Simulation summary

Within revPBE, the (010) surface plane of HfO$_{4}$Sn in P2$_{1}$/m (6.9 Å thick film) is found to have an ionization energy of 6.64 eV. The (10$\bar{1}$0) surface plane of wurtzite AlAs (10.4 Å thick film) was studied in hybrid DFT (HSE06), where its E$_{vac}$ − E$_{CBM}$ equals 3.55 eV. When AlAs (F-43m) is measured, the electron affinity is 3.5 eV (approximate value). A (10$\bar{1}$0) thin film of MoN$_{2}$Ti (ca. 7 Å thick, outermost nitrogen exchanged for carbon) was studied in DFT (PBE), where its density of states N(E) averaged over approximately E$_{F}$ ± 0.2 eV equals 0.482 states/eV per atom. The (001) surface plane of γ-AlLiO$_{2}$ (7.8 Å thick film) was studied in rigid-ion Morse (force field), where its surface energy per unit area equals 2.01 J m⁻². Within DFT (PBEsol), the (001) surface of FeB-type TiSi in Pnma (5.0 Å film) is found to have a surface energy per unit area of 2.65 J m⁻². ordered Cs$_{0.75}$K$_{0.125}$Rb$_{0.125}$Br$_{0.5}$I$_{0.5}$ in C2/m was studied in SevenNet-0+D3(BJ) (machine-learned potential) (remark: doubtful: it relaxed to a cell whose proportions differ from the given one's by over 8%), where its Hill-averaged shear modulus G$_{H}$ equals 7.22 GPa, its Hill-averaged Young's modulus equals 18.80 GPa, its Γ-point frequency of the computational cell's topmost phonon branch equals 110.3 1/cm and its energy relative to the composition-weighted average of Cs$_{3}$RbBr$_{2}$I$_{2}$ and Cs$_{3}$KBr$_{2}$I$_{2}$ in their R$\bar{3}$m forms equals -1.599 meV atom⁻¹. Within BLYP, NbO$_{4}$Ti in I$\bar{4}$m2 is found to have a total magnetic moment per atom of 0.09 μ_B/atom. Within Stillinger-Weber (force field), Cd$_{2}$S$_{3}$Zn in I$\bar{4}$m2 is found to have a V/N of 23.0 Å3/atom. Within PBE0@PBE, a 2D sheet of skippenite (Bi$_{2}$Se$_{2}$Te) in R$\bar{3}$m (thickness 1 layer) is found to have an ionization energy of 6.57 eV. Ag2PdP2O7 in C2/c was studied in SevenNet-0 (machine-learned potential), where its enthalpy of formation equals -1.42 eV atom⁻¹. Within DFT (PBE), the (11$\bar{2}$0) surface plane of FeNiPt in P3m1 (5.3 Å thick film) is found to have an average nearest-neighbor distance of 2.450 angstrom, a slab thickness between the outermost nuclei of 4.049 angstrom and a min. internuclear distance of 2.381 angstrom. Within DFT (PBEsol), a (110) thin film of NbRu$_{2}$Ti (ca. 9 Å thick, outermost ruthenium exchanged for cobalt) (remark: doubtful) is found to have a density of states N(E) averaged over approximately E$_{F}$ ± 0.2 eV of 0.896 states/eV per atom. A sheet of Ga2TeSe in P-3m1 (1 layer) was studied in PBE+D3(BJ), where its computed bandgap equals 1.28 eV. As measured, GaTe0.5Se0.5 (alloy, monoclinic, C2/m) has a band gap of 1.8 eV (nanostructure, photoluminescence). Ge$_{2}$NbTi in Cmmm was studied in DFT (PBE) (remark: doubtful: it includes the strain energy of another functional's geometry), where its enthalpy of formation equals -0.31 eV atom⁻¹. The (110) surface plane of CoMnScTa in P4mm (8.6 Å thick film) was studied in DFT (PBE) (remark: doubtful: it includes the strain energy of another functional's geometry), where its surface energy per unit area equals 2.17 J m⁻². Zr2TaTiSi8 in Cm was studied in DFT (PBE), where its enthalpy of formation equals -0.53 eV atom⁻¹.